{"formula": "triclinic Sn3Se2S4", "sg": "#2", "xc": "PET-OMat-S+D3(BJ) (machine-learned potential)", "volume [Å³ per atom]": 23.8}
{"formula": "monoclinic Ba5Se3STe", "sg": "#8", "xc": "PET-OMAD-S (machine-learned potential)", "volume [Å³ per atom]": 35.9}
{"formula": "lisiguangite (CuPtBiS3)", "xc": "DFT-PBEsol", "volume [Å³ per atom]": 19.6, "observed": "volume = 20.32 Å³/atom (diffraction)"}
{"formula": "CaPbSn2TeS3", "sg": "C2/m", "xc": "MACE-MPA-0 (machine-learned potential)", "volume [Å³ per atom]": 27.9}
{"formula": "monoclinic Pb2Cd2Sn4Te7S", "sg": "#8", "xc": "PET-OMat-S (machine-learned potential)", "volume [Å³ per atom]": 32.7}
{"formula": "orthorhombic LaCrB4", "sg": "#65", "xc": "DFT-PBEsol", "volume [Å³ per atom]": 10.6}
{"formula": "orthorhombic V5Pd", "sg": "#65", "xc": "DFT-PBEsol", "volume [Å³ per atom]": 13.2}
{"formula": "orthorhombic FeCo3Pd3", "sg": "#44", "xc": "PET-OMat-S (machine-learned potential)", "volume [Å³ per atom]": 13.1}
{"formula": "monoclinic Zr2SOH2Br2", "sg": "#6", "xc": "r²SCAN+D3(BJ)", "volume [Å³ per atom]": 17.1}
{"formula": "orthorhombic ZnSiO3 (zinc metasilicate)", "sg": "#62", "xc": "r²SCAN+rVV10", "volume [Å³ per atom]": 8.2, "observed": "ZnSiO3 (C2/c): volume = 11.05 Å³/atom (diffraction)"}
{"formula": "orthorhombic CuGeNO", "sg": "#26", "xc": "DFT-HSE06", "volume [Å³ per atom]": 13.5}
{"formula": "monoclinic PtTe5", "sg": "#10", "xc": "DFT-r2SCAN", "volume [Å³ per atom]": 30.1}
{"formula": "rhombohedral ZnTiF6 (zinc hexafluorotitanate)", "sg": "#148", "xc": "PET-MAD-S 1.6 (machine-learned potential)", "volume [Å³ per atom]": 12.9}
{"formula": "CsTlCu2Cl4", "sg": "I222", "xc": "DFT-HSE06", "volume [Å³ per atom]": 33.1}
{"formula": "orthorhombic W2Pt3Pd", "sg": "#25", "xc": "PET-OMAD-S (machine-learned potential)", "volume [Å³ per atom]": 14.9}
{"formula": "trigonal BaSrZn2Sn2", "sg": "#164", "xc": "PET-OMAD-S (machine-learned potential)", "volume [Å³ per atom]": 28.7}
{"formula": "orthorhombic LiO (lithium peroxide)", "sg": "#62", "xc": "DFT-PBEsol", "volume [Å³ per atom]": 8.1, "observed": "LiO (P63/mmc): volume = 8.37 Å³/atom (diffraction)"}
{"formula": "In3AlO6", "sg": "P-6m2", "xc": "DFT-PBEsol", "volume [Å³ per atom]": 12.2}
{"formula": "orthorhombic FeCoPt4Ni6", "sg": "#71", "xc": "PET-OMat-S (machine-learned potential)", "volume [Å³ per atom]": 12.6}
{"formula": "triclinic MgHg2STeSe", "sg": "#1", "xc": "PET-OMat-S+D3(BJ) (machine-learned potential)", "volume [Å³ per atom]": 28.8}
{"formula": "monoclinic SrLu2F8", "sg": "#12", "xc": "DFT-HSE06", "volume [Å³ per atom]": 13.0}
{"formula": "orthorhombic Pt2B", "sg": "#58", "xc": "r²SCAN+SOC", "volume [Å³ per atom]": 13.1}
{"formula": "orthorhombic ordered Sc2In0.5Ga0.5", "sg": "#38", "xc": "MACE-MPA-0 (machine-learned potential)", "volume [Å³ per atom]": 22.1}
{"formula": "gamma-H4NI", "xc": "PET-MAD-S 1.6+D3(BJ) (machine-learned potential)", "volume [Å³ per atom]": 13.1}
{"formula": "monoclinic ScSbS2", "sg": "#15", "xc": "DFT-r2SCAN", "volume [Å³ per atom]": 23.8}
{"formula": "cubic TiMnCoGe", "sg": "#216", "xc": "DFT-PBEsol", "volume [Å³ per atom]": 11.8}
{"formula": "W4Mo5", "sg": "I4/mmm", "xc": "EAM (force field)", "volume [Å³ per atom]": 15.8}
{"formula": "orthorhombic TaV2Co5", "sg": "#65", "xc": "DFT-PBEsol", "volume [Å³ per atom]": 11.6}
{"formula": "tetragonal KRh2As2", "sg": "#139", "xc": "DFT-r2SCAN", "volume [Å³ per atom]": 21.5}
{"formula": "Cd2HgO3", "sg": "Imm2", "xc": "DFT-r2SCAN", "volume [Å³ per atom]": 16.8}
{"formula": "tetragonal Ba3Hf2O7", "sg": "#139", "xc": "DFT-r2SCAN", "volume [Å³ per atom]": 15.7}
{"formula": "monoclinic Ga3Al2As3Sb2", "sg": "#8", "xc": "DFT-PBEsol", "volume [Å³ per atom]": 25.0}